DFT results

crystal; space group; case; functional; remark; result; experiment
GaAl3AsSb3; P3m1; -1% biaxial strain in the (10-10) plane; DFT (PBEsol); doubtful: the k-mesh, or the interpolation on it, may be too coarse; density of electronic states g(E) within roughly 0.2 eV on either side of the Fermi level 0.036 states/eV per atom; -
SnMgSSe; -; atomically thin sheet, +0.75% biaxial strain in its plane; HSE06 hybrid DFT; -; calculated Eg^dir 2.333 eV; -
VRu; Imma; -; PET-OMat-S (machine-learned potential); -; volume per atom 13.6 A^3/atom; VRu (Pm-3m): volume 13.50 Å³/atom (diffraction)
CrRu₂MgZn; Pmmn, No. 59; +2.25% biaxial strain in the (100) plane; HSE06 hybrid DFT; -; "density of electronic states g(E) within roughly 0.4 eV on either side of the Fermi level 0.303 states/eV per atom; energy relative to the unstrained structure 7.970 meV atom⁻¹; mean biaxial stress (tension positive) 4.237 GPa"; -